Calculated properties

r²SCAN+D4 gives dehydroxylated pyrophyllite (Al2Si4O11) (remark: doubtful: it includes the strain energy of another functional's geometry) an enthalpy of formation of -3.14 eV/atom.

HSE gives Ga3In4As4Sb3 (R3m) (+2% biaxial strain in the (0001) plane) a calculated band-gap energy of 0.21 eV.

HSE gives Nb2Mo5 (C2/m) (-3% biaxial strain in the (001) plane) a calculated band-gap energy of 0.00 eV.

r²SCAN-L gives TaRh (Pmma) a DOS near EF (about ±0.4 eV) of 0.823 states/eV per atom.

PET-OMat-S (machine-learned potential) gives Zr2TiRh3 (Immm) (+4.5% uniaxial strain along [001], other dimensions held) an energy relative to the unstrained structure of 23.64 meV/atom and a uniaxial stress (+ tensile, − compressive) of 9.180 GPa.

GGA-PBEsol gives C4H10Cl2N6O4Zn (P2_1/c) a static dielectric constant of 5.8.

LDA (VWN) predicts that ReCoGe (P-62m) has a magnetization M of 0.00 μB per atom.

GGA-PBEsol predicts that Ta3CuAu2Zn6 (Cmmm) has a volume per atom of 15.0 A^3/atom.

DFT-LDA gives platinum (Im-3m) a volume per atom of 15.0 A^3/atom. In experiments on Pt (Fm-3m), the volume is 15.08 Å³/atom (diffraction).

GFN1-xTB (tight binding) predicts that Ga2Al2BP5 (R3m) has a lowest q = 0 optical phonon frequency ν_opt (minus sign if imaginary) of 52.97 1/cm.

MS1 predicts that CsRbTeSe (P3m1) has an effective mass of electrons of 0.37 m_e.

MN15-L gives vanadium dioxide(R) (-2.25% uniaxial strain along [110], other dimensions held) a calculated band-gap energy of 0.00 eV. Experiment gives unstrained VO2 (phase not stated) a band gap of 0.61 eV (semiconducting phase, from analysis of transport data, electrical measurements).